First-principles data

hexagonal VSe2 [P-6m2]
functional: rVV10
lattice constant a: 3.385 Å
lattice constant c: 25.23 Å

zircon-type HfSiO4, Ba_Hf center, 1 out of 8
functional: HSE
lattice constant a: 6.665 Å
lattice constant c: 6.060 Å
mean distance from the doped site to its 8 nearest neighbours: 2.461 Å
change in volume per atom: 3.981 %

tetragonal HfZr4CN4 [I4mm], As_N center (site 2 of 4), 1 out of 20
functional: r²SCAN
lattice constant a: 3.281 Å
lattice constant c: 23.20 Å
mean distance from the doped site to its 6 nearest neighbours: 2.505 Å
change in volume per atom: 2.640 %

monoclinic Zr4CO [P2/m]
functional: r²SCAN
lattice constant a: 5.304 Å
lattice constant b: 3.314 Å
lattice constant c: 5.697 Å

tetragonal SrMg2In9 [P4/mmm], Li_Mg center, 1 out of 8
functional: r²SCAN
remark: doubtful: the k-mesh, or the interpolation on it, may be too coarse
lattice constant a: 4.757 Å
lattice constant c: 13.50 Å

β-ZnMoO4
functional: HSE
lattice constant a: 4.700 Å
lattice constant b: 5.781 Å
lattice constant c: 4.855 Å
β of the conventional cell: 90.51 °
experiment: a = 4.698, b = 5.738, c = 4.896 Å (single crystal, 293 K, single-crystal X-ray diffraction, on the paper's own axes)

trigonal ordered VW0.5Mo0.5Te4 [P3m1], Nb_Mo center, 1 out of 4
functional: r2SCAN+rVV10
lattice constant a: 3.585 Å
lattice constant c: 27.98 Å
mean distance from the doped site to its 6 nearest neighbours: 2.768 Å
change in volume per atom: 0.150 %

monoclinic Hf2Zr5NbN8 [P2/m], Bi_Hf center, 1 out of 4
functional: r²SCAN
lattice constant a: 6.520 Å
lattice constant b: 4.580 Å
lattice constant c: 7.267 Å
mean distance from the doped site to its 6 nearest neighbours: 2.401 Å
change in volume per atom: 2.683 %

Co2FeSi [Fm-3m], Pd substituting for Si, 1 in 8
functional: r²SCAN
lattice constant a: 5.605 Å
mean distance from the doped site to its 8 nearest neighbours: 2.530 Å
change in volume per atom: 0.389 %

orthorhombic ordered Hf0.25Ti1.75N [Imm2]
functional: r²SCAN
lattice constant a: 6.108 Å
lattice constant b: 6.989 Å
lattice constant c: 7.128 Å

Pb3O4 [Pbam], Cu substituting for Pb (site 2 of 2), 1 in 12
functional: HSE
lattice constant a: 7.190 Å
lattice constant b: 9.817 Å
lattice constant c: 3.448 Å
mean distance from the doped site to its 6 nearest neighbours: 2.333 Å
change in volume per atom: -0.511 %

rhombohedral Pd3In2S2 [R-3m], Se_S center, 1 out of 8
functional: r²SCAN
lattice constant a: 5.797 Å
lattice constant c: 13.74 Å
mean distance from the doped site to its 3 nearest neighbours: 2.451 Å
change in volume per atom: 0.605 %

orthorhombic MgRuNiGa [Pmmm]
functional: r²SCAN
lattice constant a: 3.161 Å
lattice constant b: 4.053 Å
lattice constant c: 4.160 Å

monoclinic MnN4H8Cl2 [C2/m], C_N center, 1 out of 12
functional: HSE
lattice constant a: 9.113 Å
lattice constant b: 8.298 Å
lattice constant c: 4.272 Å
mean distance from the doped site to its 2 nearest neighbours: 1.088 Å
change in volume per atom: -0.594 %

Sn5O6 [P21/c]
functional: r2SCAN+rVV10
lattice constant a: 13.54 Å
lattice constant b: 4.845 Å
lattice constant c: 5.771 Å
β of the conventional cell: 91.94 °

orthorhombic SrIrO3
functional: r²SCAN
lattice constant a: 5.608 Å
lattice constant b: 7.866 Å
lattice constant c: 5.566 Å
density: 8.868 g/cm³
mean distance to the nearest neighbour: 2.099 Å
shortest distance between two atoms: 2.013 Å
experiment: a = 5.56, b = 5.58, c = 7.89 Å (orthorhombic perovskite, Pbnm setting, on the paper's own axes)

rhombohedral HfSn2Se6 [R-3], Te_Se center, 1 out of 24
functional: r2SCAN+D3(BJ)
lattice constant a: 6.635 Å
lattice constant c: 18.91 Å
mean distance from the doped site to its 3 nearest neighbours: 2.912 Å
change in volume per atom: 1.156 %

monoclinic In2SnBi2 [C2/m]
functional: GGA-PBEsol
lattice constant a: 9.506 Å
lattice constant b: 5.592 Å
lattice constant c: 11.43 Å

α-PbO2-type GeO2
functional: r²SCAN
lattice constant a: 4.310 Å
lattice constant b: 5.326 Å
lattice constant c: 4.771 Å

hexagonal YCu3Ga2 [P63/mmc]
functional: r²SCAN
lattice constant a: 4.103 Å
lattice constant c: 13.19 Å

orthorhombic PtSi, Cu_Pt center, 25% Cu doping
functional: r²SCAN
lattice constant a: 5.486 Å
lattice constant b: 3.585 Å
lattice constant c: 5.978 Å
mean distance from the doped site to its 10 nearest neighbours: 2.627 Å
change in volume per atom: -2.531 %

hexagonal ScPt2Sn [P63/mmc], Zn_Sn center, 1 out of 8
functional: r²SCAN
lattice constant a: 4.427 Å
lattice constant c: 8.701 Å
mean distance from the doped site to its 6 nearest neighbours: 2.615 Å
change in volume per atom: -1.033 %

hexagonal BaZnCO3F2 [P63/m]
functional: r²SCAN
lattice constant a: 4.852 Å
lattice constant c: 9.816 Å
experiment: a = 4.852, c = 9.854 Å (diffraction)

gahnite (ZnAl2O4), Ag_Al center, 25% Ag doping
functional: r²SCAN
lattice constant a: 8.271 Å
mean distance from the doped site to its 6 nearest neighbours: 2.137 Å
change in volume per atom: 7.159 %